Calculated properties

Crystal, Symmetry, Case, Functional, Result, lab value
KLaTe2, R-3m, element: La, r2SCAN+rVV10, electric field gradient Vzz at the La site 1.67 10²¹ V/m²; EFG asymmetry parameter η at La 0.00; lanthanum-139 nuclear quadrupole coupling constant 8.33 MHz; frequency of the ¹³⁹La ±5/2 ↔ ±7/2 NQR transition 1.78 MHz, -
Lu2ZnS4, Fd-3m, -, "a learned potential, which relaxed it where DFT didn't", "volume from machine-learning force field relaxation without DFT refinement 22.27 A^3/atom; formation energy E_f from a purely MLIP-based relaxation -1.968 eV per atom; E_hull (ML potential only, no DFT relaxation) 18 meV/atom", -
CsAl2Ge3SiTe2, Amm2, -, r2SCAN, V/N 28.7 A^3/atom, -
Zr2Ag2Al, I4/mmm, -, r2SCAN, width of the photon-energy interval showing hyperbolic behaviour 0.00 eV; C* value in CIELAB colour space 1; CIELAB lightness 82; CIELAB a* -1; CIELAB b* 0.00; minimum ħω_p over polarizations 3.73 eV, -
YCu2Sn2, P4/nmm, -, r2SCAN, solar absorption efficiency of a flat surface 41 %; localized surface plasmon resonance quality factor −ε1/ε2 at 300 nm 0.36; reflectance R at λ = 300 nm 52 %; daylight transmittance at a film thickness of 10 nm 19 %, -
zirconium trisulphide, P21/m, -, r2SCAN+rVV10, frequency of the lowest Γ-point optical mode 83 1/cm; frequency of the highest optical mode at the Γ point (LO–TO splitting included) 537 1/cm, -
LaTc2Ga2B, P4/mmm, -, PBEsol, net magnetization 0.00 Bohr magnetons per atom, -
LuCrC2, P63/mmc, -, r2SCAN, largest site-resolved magnetic moment 1.42 μ_B; saturation magnetization 0.00 T; unsigned degree of spin polarisation at EF 0.0 %; E(lowest non-FM order) − E(FM) -90 meV per magnetic atom, -
KReO3, Pm-3m, -, r2SCAN, V/N 11.8 A^3/atom, -
PbInCl3, R3c, -, r2SCAN, formation energy per atom -1.19 eV per atom, -
Rb2Li2HfSe4, C222, -, r2SCAN, V/N 30.0 A^3/atom, -
Cd3AsCl3, P-3m1, -, r2SCAN+rVV10, V/N 26.5 A^3/atom, Cd3AsCl3 (Pnma): volume 26.93 Å³/atom (diffraction)
CsCl-type ScAl, -, -, anisotropic Eliashberg theory in PBEsol, Tc (aniso. Eliashberg) 0.0 K, -
Zn2GaSbN4, Pc, -, r2SCAN, decomposition energy (negative if stable) 25 meV/atom, -
Cu4HgTe4, Immm, -, r2SCAN+rVV10, V/N 23.6 A^3/atom, -
Th2AlH5, I4/mcm, -, r2SCAN+rVV10, V/N 11.9 A^3/atom, -